Calculated properties

orthorhombic AlGeMnTh (Cmcm) was studied in r²SCAN, where its volume per atom equals 21 Å3/atom. Within r2SCAN+rVV10, Tl5Te2Cl (I4/mcm) is found to have a calculated density of 8.51 g/cm³, a formation energy ΔE_cp relative to the most competing phases of 8 meV per atom and an energy of cohesion of 2.81 eV atom⁻¹. orthorhombic B12H10Mg (Imma) was studied in r²SCAN, where its calculated density equals 0.94 g/cm³, its formation energy ΔE_cp relative to the most competing phases equals -22 meV per atom and its energy of cohesion equals 4.59 eV atom⁻¹. Within r²SCAN, monoclinic Au2O6RuSc (P2/m) is found to have a calculated density of 8.48 g/cm³, a formation energy ΔE_cp relative to the most competing phases of 72 meV per atom, an energy of cohesion of 4.74 eV atom⁻¹ and a DOS at the Fermi level of 0.21 per eV per atom. tetragonal BiFO (P4_122) was studied in r²SCAN, where its volume per atom equals 20 Å3/atom. In the lab, BiFO (P4/nmm) shows a volume of 14.57 Å³/atom (diffraction). Within r2SCAN+rVV10, Si3BP5 (P21) is found to have a magnetization M of 0.0 Bohr magnetons per atom. Within r2SCAN+U, monoclinic CoMnO4Zn2 (Pc) is found to have a magnetization M of 0.0 Bohr magnetons per atom. orthorhombic CoSe2 (Pbca) was studied in a Pourbaix diagram (r2SCAN, with tabulated energies of ions and oxides), where its maximum percentage of non-O, non-H atoms lost to dissolution or gas evolution at pH 0 from −0.2 to 0.2 V equals 100 %, its volume of oxygen-bearing solid products relative to the original volume at the maximum Pourbaix decomposition energy (pH 0, −0.2 to 0.2 V) equals 0.00 and its max. ΔG_pbx (pH 0, −0.2 to 0.2 V) equals 0.24 eV atom⁻¹. orthorhombic FeSi2W (Pbam) was studied in r²SCAN, where its calculated density equals 9.97 g/cm³, its formation energy ΔE_cp relative to the most competing phases equals 108 meV per atom, its energy of cohesion equals 5.67 eV atom⁻¹ and its DOS at the Fermi level equals 0.33 per eV per atom. Within GGA-PBEsol, tetragonal Al2Be3Co2Rh4 (I4/mmm) is found to have a largest site-resolved magnetic moment of 1.59 μ_B, a saturation magnetization of 0.00 T, a magnitude of the spin polarization at the Fermi level of 0.00 % and a lowest energy among non-FM spin configurations, referenced to FM of -7 meV per magnetic atom. monoclinic O5Sn2V (P2_1/c) was studied in r2SCAN+U+rVV10 (remark: the magnetic order is undecided), where its largest site-resolved magnetic moment equals 0.81 μ_B, its saturation magnetization equals 0.11 T and its lowest energy among non-FM spin configurations, referenced to FM equals 0.0 meV per magnetic atom. Within r2SCAN+U, tetragonal CuO6Os2 (P4_2/mnm) is found to have a formation energy of -1.1 eV atom⁻¹. orthorhombic F4InTi (Pnna) was studied in r2SCAN+U, where its calculated density equals 4.20 g/cm³ and its formation energy ΔE_cp relative to the most competing phases equals 2 meV per atom. Within r²SCAN, orthorhombic Ca5GeP2 (Pnma) is found to have a calculated density of 2.55 g/cm³, a formation energy ΔE_cp relative to the most competing phases of 26 meV per atom and an energy of cohesion of 3.71 eV atom⁻¹. monoclinic IrSe6SnTe (P2/m) was studied in r2SCAN+rVV10, where its volume per atom equals 25 Å3/atom. monoclinic O5Sr2Y2 (C2/m) was studied in r²SCAN, where its formation energy equals -3.4 eV atom⁻¹. monoclinic Ag2As2BeCs2 (C2/m) was studied in r²SCAN, where its calculated min. direct gap equals 2.31 eV. FeReF7 (P21) was studied in r2SCAN+U+rVV10, where its largest site-resolved magnetic moment equals 4.06 μ_B, its saturation magnetization equals 0.00 T and its lowest energy among non-FM spin configurations, referenced to FM equals -113 meV per magnetic atom. hexagonal BMg3N3 (P6_3/mmc) was studied in the RPA on formation and cohesion (on r2SCAN's orbitals), where its atomisation energy per atom within the random phase approximation (RPA) equals 4.44 eV atom⁻¹ and its ΔE_f^RPA equals -1.01 eV atom⁻¹. orthorhombic MnO3Se (Pnma) was studied in r2SCAN+U, where its μ_0M of the weak FM component equals 5.4 mT. hexagonal As2Si3 (P6_3/mmc) was studied in r²SCAN, where its calculated density equals 2.10 g/cm³, its formation energy ΔE_cp relative to the most competing phases equals 29 meV per atom and its energy of cohesion equals 4.01 eV atom⁻¹. Within r2SCAN+rVV10, Cu2Zn3S4 (P63/mmc) is found to have a formation energy of -0.5 eV atom⁻¹. Within r²SCAN, rhombohedral Ga3LaO6 (R3) is found to have a calculated density of 5.42 g/cm³, a formation energy ΔE_cp relative to the most competing phases of 187 meV per atom and an energy of cohesion of 5.29 eV atom⁻¹. monoclinic GePdSc2 (P2_1/m) was studied in r²SCAN, where its volume per atom equals 19 Å3/atom.